orthorhombic iron ditelluride, Co_Fe defect, 25% Co by DFT (PBE) (remark: doubtful) => mean density of states in a window of roughly ±0.4 eV centred on E_F 0.463 states/eV per atom
AuCdSn2 in P-3m1, Pb substituting for Cd, 1 in 9 by DFT (PBEsol) => mean density of states in a window of roughly ±0.4 eV centred on E_F 0.364 states/eV per atom
Sc3TiN4 in Pm-3m by rSCAN (remark: doubtful) => mean density of states in a window of roughly ±0.4 eV centred on E_F 0.167 states/eV per atom
NaLiSn4As4 in P-1, Sb_Sn defect (site 1 of 2), 1 in 12 by DFT (r2SCAN) => mean density of states in a window of roughly ±0.4 eV centred on E_F 0.218 states/eV per atom
HfTi4N5 in R-3m, Ti_Hf^0 defect, 40-atom cell by r²SCAN+rVV10 => mean density of states in a window of roughly ±0.4 eV centred on E_F 0.397 states/eV per atom
Al13Os4 in P-1, V_Al^0 defect (site 2 of 7), 34-atom cell by DFT (r2SCAN) => mean density of states in a window of roughly ±0.4 eV centred on E_F 0.259 states/eV per atom
Sr2CuO4 in I4/mmm by PW91 (remark: doubtful) => mean density of states in a window of roughly ±0.4 eV centred on E_F 0.457 states/eV per atom
NbSe2 (niobium(IV) selenide) in P63/mmc, H_i^0 defect, 24-atom cell by PBE+D3(BJ) (remark: doubtful) => mean density of states in a window of roughly ±0.4 eV centred on E_F 0.573 states/eV per atom
Nb3Ga2 in P4/mbm by DFT (PBEsol) => mean density of states in a window of roughly ±0.4 eV centred on E_F 0.421 states/eV per atom
VNbO4 in P21, Vac_O^0 defect (site 3 of 4), 36-atom cell by DFT (r2SCAN) => mean density of states in a window of roughly ±0.4 eV centred on E_F 0.286 states/eV per atom, spin polarization near the Fermi level 77.16 %, net magnetic moment of the simulation cell (spin only) 13.99 μB, maximum local spin moment 1.543 μB
Ag5Pb2O6 in P-31m by SCAN => mean density of states in a window of roughly ±0.4 eV centred on E_F 0.111 states/eV per atom
WGe2 (tungsten digermanide) in I4/mmm, Bi_Ge defect, 1 in 18 by DFT (r2SCAN) (remark: doubtful: the average over energy may be far from the value at the Fermi level itself, and can even change the other way) => mean density of states in a window of roughly ±0.4 eV centred on E_F 0.247 states/eV per atom
In2Al3 in P-1 by DFT (LDA) (remark: doubtful) => mean density of states in a window of roughly ±0.4 eV centred on E_F 0.411 states/eV per atom
filled skutterudite LaFe4P12, V_P^0 defect, 34-atom cell by revTPSS => mean density of states in a window of roughly ±0.4 eV centred on E_F 0.225 states/eV per atom
SnSiGe2 in R3m, under +3% of biaxial strain in the (0001) plane ({111} on the underlying cubic axes) by DFT (LDA) => mean density of states in a window of roughly ±0.4 eV centred on E_F 0.093 states/eV per atom
HfZrCN in R3m, Hf_i^0 defect, 28-atom cell by DFT (PBE) => mean density of states in a window of roughly ±0.4 eV centred on E_F 0.264 states/eV per atom
WMoSi4 in C2/m, V_Mo^0 defect, 36-atom cell by DFT (PBE) => mean density of states in a window of roughly ±0.4 eV centred on E_F 0.134 states/eV per atom
TaWSi2C4 in P3m1 by DFT (r2SCAN) => mean density of states in a window of roughly ±0.4 eV centred on E_F 0.339 states/eV per atom
Hf2GaSb3 in P-4m2, V_Sb^0 defect (8-fold site), 24-atom cell by DFT (r2SCAN) => mean density of states in a window of roughly ±0.4 eV centred on E_F 0.432 states/eV per atom
VMn2Al in Fm-3m by DFT (LDA) (remark: doubtful) => mean density of states in a window of roughly ±0.4 eV centred on E_F 0.863 states/eV per atom, spin polarization near the Fermi level -66.07 %, maximum local spin moment 1.450 μB; vs experimental value: ordered moment = 1.5 μB (for Mn, give or take 0.3, by neutron diffraction)
Fe2CoNi2 in Cm, Mn_Fe defect (next to 2 Co, 4 Fe and 6 Ni), 25% Mn by rev-vdW-DF2 (remark: doubtful: the average over energy may be far from the value at the Fermi level itself, and can even change the other way) => mean density of states in a window of roughly ±0.4 eV centred on E_F 1.221 states/eV per atom
β-tin Si in I41/amd, neutral N interstitial, 32-atom cell by PBE+D3(BJ) => mean density of states in a window of roughly ±0.4 eV centred on E_F 0.353 states/eV per atom
FePt2Ni3 in P4/mmm, Ag_Pt defect, 25% Ag by DFT (PBEsol) => mean density of states in a window of roughly ±0.4 eV centred on E_F 1.206 states/eV per atom, spin polarization near the Fermi level -47.54 %, net magnetic moment of the simulation cell (spin only) 10.02 μB, maximum local spin moment 2.730 μB
CoSi in Pnma by DFT (LDA) => mean density of states in a window of roughly ±0.4 eV centred on E_F 0.546 states/eV per atom